DFT results

At the MACE-MPA-0 (machine-learned potential) level, tetragonal Rh2CoTa (#123) shows an elastic tensor component C44 of 156.8 GPa, a Poisson's ratio from the Hill-averaged bulk and shear moduli of 0.284, a longitudinal wave speed c_L in a polycrystal of 5.855 km/s, a polycrystalline transverse sound velocity of 3.216 km/s and a Debye temperature (elastic) of 442.6 K.

According to PBEsol, cubic ordered Mg0.5Zn0.5Sr (#225) has an elastic tensor component C44 of 19.88 GPa, a directionally averaged bare plasma frequency of 3.909 eV, an orientation-averaged ρλ product of 17.76 10⁻¹⁶ Ω m², a Poisson's ratio from the Hill-averaged bulk and shear moduli of 0.242, a longitudinal wave speed c_L in a polycrystal of 3.506 km/s and a polycrystalline transverse sound velocity of 2.046 km/s.

At the MACE-MPA-0 (machine-learned potential) level, trigonal NbTa2SiC4 (#156) shows an elastic tensor component C44 of 28.07 GPa, a Poisson's ratio from the Hill-averaged bulk and shear moduli of 0.384, a longitudinal wave speed c_L in a polycrystal of 5.124 km/s, a polycrystalline transverse sound velocity of 2.223 km/s and a Debye temperature (elastic) of 315.7 K.

According to SevenNet-l3i5 (machine-learned potential), trigonal AlYSc2N4 (#156) has an elastic tensor component C44 of 68.59 GPa, a Poisson's ratio from the Hill-averaged bulk and shear moduli of 0.364, a longitudinal wave speed c_L in a polycrystal of 6.621 km/s, a polycrystalline transverse sound velocity of 3.058 km/s and a Debye temperature (elastic) of 423.3 K.

According to PET-OMAD-S (machine-learned potential), trigonal Sr3Se2Te (#164) has an elastic tensor component C44 of 33.85 GPa, a Poisson's ratio from the Hill-averaged bulk and shear moduli of 0.239, a longitudinal wave speed c_L in a polycrystal of 3.950 km/s, a polycrystalline transverse sound velocity of 2.313 km/s and a Debye temperature (elastic) of 241.2 K.

At the Stillinger-Weber (force field) level, tetragonal ordered Cd0.4Hg0.4Zn0.2S (#119) shows an elastic tensor component C44 of 24.34 GPa, a Poisson's ratio from the Hill-averaged bulk and shear moduli of 0.326, a longitudinal wave speed c_L in a polycrystal of 4.201 km/s, a polycrystalline transverse sound velocity of 2.135 km/s and a Debye temperature (elastic) of 247.6 K.

According to PET-OMAD-S (machine-learned potential), rhombohedral Ga2O3 (gallium oxide) (#148) has an elastic tensor component C44 of 57.25 GPa, a Poisson's ratio from the Hill-averaged bulk and shear moduli of 0.292, a longitudinal wave speed c_L in a polycrystal of 6.762 km/s, a polycrystalline transverse sound velocity of 3.666 km/s and a Debye temperature (elastic) of 561.4 K. In experiments on Ga2O3 (C2/m), the Poisson's ratio is 0.31 (single crystal, resonant ultrasound spectroscopy) and the Debye temperature is 738 K.

At the PET-MAD-S 1.6 (machine-learned potential) level, trigonal ordered Cd0.75Mg0.25Se0.75Te0.25 (#156) shows an elastic tensor component C44 of 9.72 GPa, a Poisson's ratio from the Hill-averaged bulk and shear moduli of 0.364, a longitudinal wave speed c_L in a polycrystal of 3.485 km/s, a polycrystalline transverse sound velocity of 1.609 km/s and a Debye temperature (elastic) of 173.9 K.